Simulation summary

crystal	space group	expt.	method	remark	result
BN (boron nitride)	F-43m	volume = 5.91 Å³/atom (diffraction)	BLYP+D3(BJ)	-	cell volume per atom 6.0 Å3/atom
ScGaAl2N4	Pm	-	DFT (PBEsol)	-	static dielectric constant 10.8
Al2GeSi	Cm	-	WC	doubtful	average electron speed at the Fermi level 8.804 10⁵ m/s
MoNiAl2	Fm-3m	-	HSE03	without LO-TO splitting	maximum zone-center phonon frequency (no LO-TO splitting) 329 1/cm